Computed values

Within r2SCAN meta-GGA, Au substituting for Sn in Cu3Sn (P63/mmc) (25% Au) is found to have a lattice constant a of 5.431 Å, a lattice constant c of 4.305 Å, a mean distance from the doped site to its 12 nearest neighbours of 2.706 Å and a change in volume per atom of -2.136 %.

Ge substituting for In (site 1 of 4) in In2Ga2P3As (Pm) (1 in 8) was studied in r2SCAN meta-GGA, where its lattice constant a equals 7.054 Å, its lattice constant b equals 4.027 Å, its lattice constant c equals 13.39 Å, its mean distance from the doped site to its 4 nearest neighbours equals 2.443 Å and its change in volume per atom equals -0.698 %.

AgCuZnGeTe$_{4}$ (I$\bar{4}$) was studied in r2SCAN meta-GGA, where its lattice constant a equals 6.130 Å and its lattice constant c equals 12.29 Å.

The $\mathrm{Pb_{Mg}}$ defect in Mg$_{3}$Y$_{3}$Au$_{2}$Al (P31m) (1 out of 9) was studied in r2SCAN meta-GGA (remark: doubtful: the k-mesh, or the interpolation on it, may be too coarse), where its lattice constant a equals 7.860 Å and its lattice constant c equals 3.872 Å.

Within r2SCAN meta-GGA, the $\mathrm{P_{C}}$ defect (site 1 of 2) in Nb$_{4}$GaC$_{3}$ (P6$_{3}$/mmc) (x_P = 16.7%) is found to have a lattice constant a of 3.197 Å, a lattice constant c of 24.46 Å, a mean distance from the doped site to its 6 nearest neighbours of 2.585 Å and a change in volume per atom of 5.037 %.

Au3Cu (Pmmn) was studied in r2SCAN meta-GGA, where its lattice constant a equals 4.688 Å, its lattice constant b equals 5.589 Å, its lattice constant c equals 4.940 Å, its density equals 16.79 g/cm³, its mean distance to the nearest neighbour equals 2.787 Å and its shortest distance between two atoms equals 2.781 Å.

Within r2SCAN meta-GGA, Cr substituting for Al in MnAl (Pm-3m) (1 in 16) (remark: doubtful) is found to have a lattice constant a of 3.032 Å, a mean distance from the doped site to its 8 nearest neighbours of 2.648 Å and a change in volume per atom of 0.036 %.

Within r2SCAN meta-GGA, YCuSi (P6$_{3}$/mmc) is found to have a lattice constant a of 4.095 Å and a lattice constant c of 7.691 Å. In experiments on it, a = 4.147, c = 7.448 Å (diffraction).

Within DFT (PBEsol), Cs$_{2}$CaSe$_{2}$ (C2/c) is found to have a lattice constant a of 10.69 Å, a lattice constant b of 14.17 Å and a lattice constant c of 7.242 Å.

Within r2SCAN meta-GGA, KMgAuSe$_{2}$ (P2/c) is found to have a lattice constant a of 7.339 Å, a lattice constant b of 5.658 Å and a lattice constant c of 6.932 Å.

Within r2SCAN meta-GGA, the $\mathrm{Ge_{In}}$ defect (6-fold site) in In$_{2}$BiSe$_{4}$ (Imma) (1 out of 8) is found to have a lattice constant a of 8.275 Å, a lattice constant b of 8.428 Å, a lattice constant c of 11.79 Å, a mean distance from the doped site to its 6 nearest neighbours of 2.844 Å and a change in volume per atom of -0.784 %.

Within r2SCAN meta-GGA, the $\mathrm{F_{O}}$ defect in Ba$_{2}$TiSnO$_{6}$ (Fm$\bar{3}$m) (1 out of 24) is found to have a lattice constant a of 8.161 Å, a mean distance from the doped site to its 2 nearest neighbours of 2.171 Å and a change in volume per atom of 1.090 %.

Within r2SCAN meta-GGA, ZrRhZnIn (F$\bar{4}$3m) is found to have a lattice constant a of 6.508 Å.

Pd substituting for Ta in θ-TaN (P-6m2) (12.5% Pd) was studied in r2SCAN meta-GGA, where its lattice constant a equals 2.955 Å, its lattice constant c equals 2.870 Å, its mean distance from the doped site to its 6 nearest neighbours equals 2.369 Å and its change in volume per atom equals 0.809 %.

Within r2SCAN meta-GGA, the $\mathrm{Zn_{Ga}}$ defect in Zr$_{5}$Ga$_{2}$C$_{3}$ (C2/m) (1 out of 6) is found to have a lattice constant a of 5.778 Å, a lattice constant b of 3.338 Å, a lattice constant c of 16.98 Å, a mean distance from the doped site to its 12 nearest neighbours of 3.179 Å and a change in volume per atom of 0.137 %.

In substituting for Tl in Hf2TlC (P63/mmc) (1 in 8) was studied in r2SCAN meta-GGA, where its lattice constant a equals 3.331 Å, its lattice constant c equals 14.76 Å, its mean distance from the doped site to its 12 nearest neighbours equals 3.233 Å and its change in volume per atom equals -0.099 %.

Within r2SCAN meta-GGA, vanadium replacing chromium in Cr$_{2}$InS$_{4}$ (I4$_{1}$/amd) (1 out of 8) is found to have a lattice constant a of 7.349 Å, a lattice constant c of 10.35 Å, a mean distance from the doped site to its 6 nearest neighbours of 2.491 Å and a change in volume per atom of -0.125 %.

Fr$_{2}$Ni$_{3}$S$_{4}$ (Fmmm) was studied in r2SCAN meta-GGA, where its lattice constant a equals 5.939 Å, its lattice constant b equals 10.10 Å and its lattice constant c equals 15.48 Å.

The $\mathrm{B_{S}}$ defect (site 1 of 2) in Sc$_{8}$P$_{3}$S$_{4}$O (R$\bar{3}$m) (1 out of 8) was studied in r2SCAN meta-GGA, where its lattice constant a equals 7.340 Å, its lattice constant c equals 18.32 Å, its mean distance from the doped site to its 6 nearest neighbours equals 2.352 Å and its change in volume per atom equals 2.749 %.

Within r2SCAN meta-GGA, the $\mathrm{Re_{Pt}}$ defect in Pt$_{2}$Si$_{3}$ (P6$_{3}$/mmc) (x_Re = 6.25%) is found to have a lattice constant a of 3.896 Å, a lattice constant c of 12.09 Å, a mean distance from the doped site to its 8 nearest neighbours of 2.506 Å and a change in volume per atom of -0.061 %.

Au$_{5}$Ag$_{2}$Zn$_{5}$ (C2/m) was studied in r2SCAN meta-GGA, where its lattice constant a equals 11.93 Å, its lattice constant b equals 3.884 Å and its lattice constant c equals 9.312 Å.

Within HSE06 hybrid DFT, ordered Hf$_{0.25}$Zr$_{0.5}$Ti$_{0.25}$O$_{2}$ (C2/m) is found to have a lattice constant a of 9.529 Å, a lattice constant b of 6.342 Å and a lattice constant c of 4.792 Å.

The $\mathrm{Hf_{Cu}}$ defect in stannite Cu$_{2}$ZnSiTe$_{4}$ (1 out of 10) was studied in r2SCAN meta-GGA, where its lattice constant a equals 6.011 Å, its lattice constant c equals 12.12 Å, its mean distance from the doped site to its 4 nearest neighbours equals 2.726 Å and its change in volume per atom equals 2.970 %.

HfMnIr$_{2}$ (Fm$\bar{3}$m) was studied in r2SCAN meta-GGA, where its lattice constant a equals 6.332 Å.